Computed values

Formula & Symmetry & Case & Method & Remark & Result & experiment \\
\hline
CaAgCoAs$_{2}$ & I$\bar{4}$m2 & (001) plane strained biaxially by -1.5% & DFT (r2SCAN) & - & density of states within about 0.4 eV of the Fermi level 0.472 states/eV per atom; largest spin moment on one atom 1.767 μB & - \\
Sr2HfFeO6 & Fm-3m & - & AM05 & - & density of states within about 0.2 eV of the Fermi level 0.371 states/eV per atom; spin polarisation near the Fermi level -99.99 %; largest spin moment on one atom 1.695 μB & - \\
cubic CsCdCl3 & Pm-3m & +3% biaxial strain in the (001) plane, other dimensions held & DFT-PBEsol & - & energy relative to the unstrained cell 11.09 meV/atom; mean in-plane stress, positive in tension 2.114 GPa & - \\
ZrTaCu$_{2}$ & P4mm & - & PET-OMat-S (machine-learned potential) & - & formation energy 0.0 eV/atom & - \\
Sr2RuSnO6 & I4/m & -1% biaxial strain in the (100) plane & DFT-PBE & not the ground state & volume 13 Å³/atom & - \\
AuAg$_{9}$In$_{2}$ & Cmmm & uniaxially strained by +1.6% along [100], zero transverse strain & PET-MAD-S 1.6 (machine-learned potential) & - & energy relative to the unstrained cell 1.630 meV/atom; uniaxial stress, positive in tension 1.746 GPa & - \\
buetschliite (K$_{2}$CaC$_{2}$O$_{6}$) & - & +1.5% axial strain in the [1$\bar{1}$00] direction & DFT-PBEsol & - & static dielectric constant 7 & - \\
wurtzite CdS & P6$_{3}$mc & input structure: wurtzite (B4) & DFT (r2SCAN) & - & volume 25 Å³/atom & volume 25.12 Å³/atom (diffraction) \\
ZnSnN2 & P-6m2 & - & PET-OMAD-S (machine-learned potential) & doubtful: it includes the strain energy of another functional's geometry & formation energy 0.6 eV/atom & - \\
MgNiO$_{2}$ & R$\bar{3}$m & biaxially strained by +2.4% in the (0001) plane, cell otherwise fixed & PW91 & - & electron effective mass 1.84 m_e & - \\
cubic NaWO$_{3}$ & - & - & DFT (LDA) & - & lattice constant a 3.835 Å; density 7.503 g/cm³; mean distance to the nearest neighbour 2.076 Å & a = 3.838 Å (cubic perovskite type) \\
ordered Hf$_{0.75}$Ti$_{0.25}$S$_{2}$ & P$\bar{4}$m2 & - & WC & - & hole mass (harmonic mean over directions) 0.271 m_e & - \\
LaTiFe$_{4}$Si$_{4}$ & C2/m & - & DFT-PBEsol & - & magnetic moment 0.0 μB/atom & - \\
TaCl$_{2}$I$_{2}$ & Immm & [010]–[100] shear strain: +6.75% & PBE0@PBE & - & calculated smallest direct gap 2.631 eV & - \\
3R-MoS2 & R3m & +1.5% biaxial strain in the (0001) plane & HSE06@PBE & - & calculated smallest direct gap 2.077 eV & - \\
VNbO$_{4}$ & I$\bar{4}$m2 & (001) plane strained biaxially by -1% & DFT-PBEsol & - & volume 12 Å³/atom & - \\
In$_{2}$Ga$_{3}$AlSb$_{6}$ & Pmm2 & - & PET-MAD-S 1.6 (machine-learned potential) & - & shear modulus (Hill average) 25.23 GPa; Young's modulus (Hill average) 63.99 GPa & - \\
Fe$_{2}$TiO$_{5}$ & Cmcm & (100) plane strained biaxially by +3% & rigid-ion Morse (force field) & - & energy relative to the unstrained cell 14.51 meV/atom; mean in-plane stress, positive in tension 6.601 GPa & - \\
CdMn2Te3 & P3m1 & -2% uniaxial strain along [0001] & DFT-PBEsol & - & density of states within about 0.4 eV of the Fermi level 0.321 states/eV per atom; largest spin moment on one atom 4.156 μB & - \\
RuPdNi$_{2}$Si$_{4}$ & Pm & +2.25% axial strain in the [010] direction & DFT-PBEsol & - & longest distance from Ni to its first shell of neighbours 2.451 Å; mean transverse strain -0.747 % & - \\
alpha-BiB$_{3}$O$_{6}$ & - & (100) plane strained biaxially by +1.5% & mBJ & doubtful & hole mass (harmonic mean over directions) 1.536 m_e & - \\
NbOCl3 & P42/mnm & at 1.5 GPa & r2SCAN+D3(BJ) & - & electron effective mass 1.05 m_e & - \\
Mn3GaN & Pm-3m & +1.6% biaxial strain in the (001) plane & PET-OMat-S (machine-learned potential) & - & volume 11 Å³/atom & unstrained Mn3GaN (Pm-3m): volume 11.85 Å³/atom (diffraction) \\
Mo$_{2}$RuCuAl$_{8}$ & Pmm2 & (001) plane strained biaxially by +1% & DFT-PBEsol & - & volume 18 Å³/atom & - \\